According to PBEsol, InGaAl2Sb4 (Pmm2) (at 2 GPa) has a hole effective mass m_h* harmonically averaged over directions of 0.114 m_0.
According to r2SCAN, tetragonal yttrium scandium indium nitride (YSc2InN4) (I4/mmm) has a cell volume per atom of 12.7 Å3/atom.
According to GFN1-xTB (tight binding), tetragonal silver gold chloride (Ag3AuCl4) (I4/mmm) (remark: doubtful: it relaxed to a cell whose proportions differ from the given one's by over 8%; without LO-TO splitting) has an ω_max(Γ) of 184 cm^-1.
At the LDA level, rhombohedral indium gallium phosphide (In3Ga4P7) (R3m) shows a hole effective mass m_h* harmonically averaged over directions of 0.188 m_0.
According to PBEsol, Sc2In3AlN6 (Amm2) (+3% uniaxial strain along [010], other dimensions held) has a mean nearest-neighbour distance of 2.169 Å, a shortest In–neighbor distance in the first coordination shell of 2.231 Å and a maximum first-shell In–neighbour separation r_max of 2.464 Å.
According to WC, a 2D sheet of tantalum molybdenum sulfide (TaMoS4) (on the lattice of TaMoSe4) has a calculated E_gap of 0.00 eV.
In experiments on RbCdF3 (Pm-3m), the density is 4.971 g/cm³ (perovskite (cubic), 298 K, X-ray) and a = 4.398 Å. According to PBEsol, cubic RbCdF3 (Pm-3m) has a ρ_calc of 4.895 g/cc, a mean nearest-neighbour distance of 2.394 Å, a length of lattice vector a of 4.422 Å and a mean distance between the rubidium site and the 12 closest atoms of 3.127 Å.
At the PBE level, a 2D sheet of bismuth selenide (Bi2Se3) shows a valence band maximum below the vacuum level of 5.66 eV.
At the LDA level, ZnHfTa2O8 (P2) shows a calculated E_gap of 3.41 eV.
At the r2SCAN level, hexagonal intermetallic CaGa2 (P6_3/mmc) shows a cell volume per atom of 21.0 Å3/atom.
According to HSE06, 1T-TiS2 (P-3m1) (+2% biaxial strain in the (0001) plane, other dimensions held) has a calculated direct gap E_g,dir of 1.088 eV.
Experiment gives unstrained AuCuZn2 (Cu2MnAl type, Fm-3m) a = 6.112 Å. According to PBE, Heusler AuCuZn2 (-2% uniaxial strain along [111]) has a length of lattice vector a of 6.149 Å, a ρ_calc of 11.18 g/cc, a mean nearest-neighbour distance of 2.606 Å, a shortest Au–neighbor distance in the first coordination shell of 2.634 Å and a maximum first-shell Au–neighbour separation r_max of 2.672 Å.
At the WC level, rhombohedral lutetium tungsten arsenide (LuWAs3) (R-3c) (at 2 GPa) shows an electronic density of states near the Fermi level (within about 0.2 eV) of 0.634 states/eV per atom.
According to PBEsol, trigonal ordered Mg0.25Zn0.75O (P3m1) (-3% uniaxial strain along [0001]) (remark: without LO-TO splitting) has an ω_max(Γ) of 581 cm^-1.
At the PBE+U level, triclinic barium titanium vanadium oxide (Ba6TiV5O18) (P1) shows a formation energy from the elements of -3.00 eV/atom.
According to PBEsol, monoclinic MnVAs2Br2 (Pm) has a magnetic moment per atom of 0.66 μB/atom.
According to GW (G0W0 from PBE), rock-salt KH has a calculated direct gap E_g,dir of 6.096 eV.
According to PBEsol, cubic BaSnZrNbO6 (F-43m) has an electronic density of states near the Fermi level (within about 0.2 eV) of 0.346 states/eV per atom.
At the HSE06@PBE level, a 2D sheet of Cd3ICl5 (remark: doubtful) shows a valence band maximum below the vacuum level of 7.87 eV.
Experimentally, AlAs (F-43m) has a Poisson's ratio of 0.27, a Knoop hardness of 5 GPa and a longitudinal speed of sound of 5.7 km/s (approximate, derived from GaAs/AlAs superlattice line frequencies with elastic model, along growth axis, Raman folded acoustic phonons). According to PBE+D3(BJ), WZ AlAs has a second-order elastic constant C33 of 151.4 GPa, a second-order elastic constant C44 of 32.24 GPa, a Poisson's ratio (Hill) of 0.268, an empirical-model Hv of 6.005 GPa, a longitudinal wave speed c_L in a polycrystal of 5.816 km/s and a polycrystalline transverse sound velocity of 3.276 km/s.
Measurements on Sr2InTaO6 (P21/c) find a band gap of 3.84 eV (powder, diffuse reflectance). At the HSE06@PBE level, tetragonal strontium indium tantalum oxide (Sr2InTaO6) (I4/m) shows a calculated direct gap E_g,dir of 6.088 eV.
Experimentally, C (Fd-3m) has a volume of 5.67 Å³/atom (diffraction). At the rev-vdW-DF2 level, cubic diamond (C) shows a cell volume per atom of 5.7 Å3/atom.
According to MACE-MPA-0 (machine-learned potential), tetragonal VHfCN (P4/mmm) (+1% biaxial strain in the (001) plane) has an energy difference ΔE with respect to the unstrained lattice of 3.743 meV atom⁻¹ and a mean in-plane stress (negative in compression) of 5.412 GPa.
According to HSE03, In3NAsSb (P3m1) has a calculated E_gap of 0.00 eV.
According to PBEsol, a 2D sheet of Mo2VS4Se2 has a length of lattice vector a of 3.188 Å, a b of 16.59 Å, a mean nearest-neighbour distance of 2.386 Å and a separation of the outermost nuclei along the surface normal of 3.258 Å.
In experiments on unstrained CoB (Pnma), the band gap is 0 eV (a metal, no gap). At the PBE level, orthorhombic cobalt boride (CoB) (Pnma) (+1% uniaxial strain along [100]) shows a calculated E_gap of 0.00 eV.
As measured, unstrained AlN (2H, P63mc) has a band gap of 6.2 eV (300 K). At the HSE06@PBE level, AlN (Fm-3m) (-2% biaxial strain in the (111) plane) shows a calculated E_gap of 6.08 eV.
According to PBEsol, cubic intermetallic VW (Pm-3m) has a cell volume per atom of 14.2 Å3/atom.
In experiments on unstrained LuH2 (Fm-3m), the volume is 10.62 Å³/atom (diffraction). According to LDA, fluorite-type LuH2 (Fm-3m) (+0.75% biaxial strain in the (110) plane) has a cell volume per atom of 10.0 Å3/atom.
At the MACE-MPA-0 (machine-learned potential) level, rhombohedral ordered MgSe0.2Te0.8 (R3m) shows a second-order elastic constant C44 of 10.57 GPa.
At the LDA level, monoclinic nickel rhodium chloride (NiRhCl6) (C2) shows a cell volume per atom of 19.7 Å3/atom.
At the PET-OMat-S (machine-learned potential) level, MoSi2-type Zr2Pd (I4/mmm) shows a bulk elastic modulus of 117 GPa.